Q: What does hybrid DFT (HSE06) give for a (100) film of LaZn2GaAl (about 10 Å thick ({100} on the underlying tetragonal axes))?
A: The calculated band gap is 0.0 eV.

Q: What does DFT (LDA) give for TaTi3Mo2 (P4/mmm)?
A: The calculated band gap is 0.0 eV.

Q: What does hybrid DFT (HSE06) give for In$_2$GaP$_3$ (No. 12)?
A: The calculated band gap is 0.0 eV.

Q: What does DFT (PBEsol) give for Pb$_3$Zn$_2$Sn$_3$S$_8$ (No. 8) (remark: doubtful: a reported test of magnetic order or of stability may not show what is said of it)?
A: The calculated band gap is 0.6 eV.

Task: estimate the hybrid DFT (HSE06) result for Y2Cu2O5 (C2/m).
Answer: calculated band gap 0.0 eV

Q: What does HSE12 give for the AgHg$_2$BSe$_4$ (100) surface (No. 82) (8.6 Å thick film)?
A: The calculated band gap is 1.7 eV.

Q: What does HSE06+D3(BJ) give for a sheet of HfTa$_2$TiSe$_8$ (No. 8) (1 ML)?
A: The calculated band gap is 0.0 eV.

Task: estimate the HISS+SOC result for LiLuS$_2$ (No. 141).
Answer: calculated band gap 3.4 eV

Task: estimate the DFT (PBEsol) result for MgTaRu2 (Fm-3m).
Answer: calculated band gap 0.0 eV

As measured, bulk TeO3 (VF3-type rhombohedral (phase I, beta-TeO3), R-3c) has a band gap of 3.25 eV (powder).
Task: estimate the r²SCAN+D3(BJ) result for a sheet of TeO$_3$ (No. 12) (1 ML).
Answer: calculated band gap 3.4 eV

Q: What does hybrid DFT (HSE06) give for a (110) film of Ag3Cu (about 8 Å thick ({100} on the underlying cubic axes), with Zn for the outermost Ag)?
A: The calculated band gap is 0.0 eV.

As measured, ZrIrGe (Pnma) has a band gap of 0 eV (a metal, no gap).
Q: What does hybrid DFT (HSE06) give for ZrIrGe (Pnma)?
A: The calculated band gap is 0.0 eV.

Q: What does r²SCAN+rVV10 give for the LaFe$_2$Si (11$\bar{2}$0) surface (No. 166) (8.1 Å thick film)?
A: The calculated band gap is 0.0 eV.

Task: estimate the HISS result for a (100) film of Ba$_2$MgF$_6$ (approximately 8 Å thick, indexed in the ordered unit cell, with H on the outermost F sites).
Answer: calculated band gap 4.7 eV

In experiments on bulk IrBi2 (phase not stated), the band gap is 0 eV (a metal, no gap).
Task: estimate the hybrid DFT (HSE06) result for the (001) surface of IrBi2 (C2/m) (d_slab = 5.8 Å).
Answer: calculated band gap 0.0 eV

Task: estimate the DFT (PBEsol) result for the NbPd (100) surface (No. 12) (13.6 Å thick film).
Answer: calculated band gap 0.0 eV

Task: estimate the HSE12s+SOC result for a (001) film of LaIr$_4$Ge$_6$ (approximately 9 Å thick, indexed in the ordered unit cell, with Si on the outermost Ge sites).
Answer: calculated band gap 0.0 eV

Q: What does HISS give for a sheet of ScInS$_3$ (No. 36) (1 ML)?
A: The calculated band gap is 3.6 eV.

Task: estimate the hybrid DFT (HSE06) result for a (100) film of BaPd$_2$Sb$_2$ (thickness ≈ 7 Å, Ni substituted for the outermost Pd).
Answer: calculated band gap 0.0 eV

Q: What does HSE06+D3(BJ) give for a sheet of HfNbSn$_2$S$_8$ (No. 6) (2 monolayers)?
A: The calculated band gap is 0.0 eV.

Q: What does r²SCAN+SOC give for TaPt$_2$Si$_3$ (No. 26)?
A: The calculated band gap is 0.0 eV.

Task: estimate the HISS result for the (11-20) surface of InAl3BAs5 (R3m) (3.9 Å film).
Answer: calculated band gap 2.4 eV

Q: What does PBEsol+DMFT give for the TaRh$_2$ (001) surface (No. 63) (3.9 Å thick film)?
A: The calculated band gap is 0.0 eV.

Task: estimate the EV93 result for LaGaTeS (No. 6).
Answer: calculated band gap 1.4 eV

Q: What does DFT (r2SCAN) give for the B$_5$P$_2$AsSb$_2$ (11$\bar{2}$0) surface (No. 160) (5.2 Å thick film)?
A: The calculated band gap is 0.0 eV.

Q: What does DFT (r2SCAN) give for the W$_3$CrB$_4$ (100) surface (No. 44) (6.1 Å thick film)?
A: The calculated band gap is 0.0 eV.

Q: What does hybrid DFT (HSE06) give for the Sc$_4$AgCu$_2$Ga (10$\bar{1}$0) surface (No. 166) (5.4 Å thick film)?
A: The calculated band gap is 0.0 eV.

Task: estimate the hybrid DFT (HSE06) result for a (110) film of PtHg (approximately 8 Å thick).
Answer: calculated band gap 0.0 eV

Q: What does HISS give for the TiVO$_4$ (010) surface (No. 11) (3.7 Å thick film)?
A: The calculated band gap is 3.5 eV.

Task: estimate the r²SCAN+SOC result for YNp$_3$H$_8$ (No. 221).
Answer: calculated band gap 0.0 eV

Q: What does DD-RSH-CAM give for MgCdHf2Ti2O10 (Cm)?
A: The calculated band gap is 6.3 eV.

Task: estimate the hybrid DFT (HSE06) result for the TiTa$_2$Ru$_4$Al (11$\bar{2}$0) surface (No. 166) (4.3 Å thick film).
Answer: calculated band gap 0.0 eV